Computed values

monoclinic Pt2Te3 in C2/m, monoclinic by OFR2 -> electronic density of states near the Fermi level (within about 0.4 eV) 0.307 states/eV per atom
In3Ga3As4Sb2 in Pm, Te substituting for As (site 4 of 4), 1 in 8 by HSE06 (remark: doubtful) -> substitution energy 0.55 eV
CrGe in P6/mmm, (10-10) surface, 5.7 Å film by PBEsol (remark: doubtful) -> electronic density of states near the Fermi level (within about 0.2 eV) 0.847 states/eV per atom, DOS spin polarization near EF 20.11 %, maximum spin magnetic moment on a single atom 2.083 μB
Pb4SnSe2Te3 in C2/m by PBEsol (remark: doubtful: it relaxed to a cell whose proportions differ from the given one's by over 8%; without LO-TO splitting) -> highest Γ-point phonon frequency 135 cm^-1
orthorhombic V4MoWNi2 in Cmmm, orthorhombic by r²SCAN+rVV10 -> average volume per atom 13.1 Å³/atom
tetragonal LiLaO2 in P4/nmm, tetragonal by r2SCAN -> average electron effective mass 0.63 m₀
monoclinic Hf4Nb2Al3C3 in C2/c, monoclinic, Al_i[0], relative to the pure elements, supercell of 24 atoms by PBEsol (remark: doubtful) -> E_f 1.07 eV
tetragonal MgW4Ir5 in P4/mmm, tetragonal, Cr_W (site 1 of 2), substituted fraction x = 1/16 by r2SCAN (remark: doubtful) -> electronic density of states near the Fermi level (within about 0.4 eV) 0.550 states/eV per atom, total spin magnetic moment of the cell 0.938 μB
Pb in I41/amd by MS2 -> computed electronic band gap 0.00 eV; vs measured: Pb (Fm-3m): band gap 0 eV (a metal, no gap)
orthorhombic ScZrZn3 in Cmcm, orthorhombic by HSE06 -> electronic density of states near the Fermi level (within about 0.2 eV) 0.569 states/eV per atom
tetragonal Ti2NbC2N in I4mm, tetragonal by PBEsol -> B0 295 GPa
tetragonal MnPd14Ag in P4/mmm, tetragonal, B_i[0], 32 atoms/cell by HSE06 (remark: doubtful) -> total spin magnetic moment of the cell 15.85 μB
monoclinic Ca2AuGe2 in C2/m, monoclinic, Ta_Ca (11-fold site), substituted fraction x = 1/12 by LDA (remark: doubtful: it includes the strain energy of another functional's geometry) -> substitution energy 3.11 eV
MgAl2O4 spinel in Fd-3m, cubic, Cu_Al, substituted fraction x = 1/16 by PBEsol -> substitution energy 6.99 eV
WIr3 in Pmmn by PBEsol -> electronic density of states near the Fermi level (within about 0.2 eV) 0.609 states/eV per atom
monoclinic Hf8C3N4 in C2/m, monoclinic, Zr_Hf (next to 1 C and 4 N), substituted fraction x = 1/16 by PBEsol -> substitution energy -0.08 eV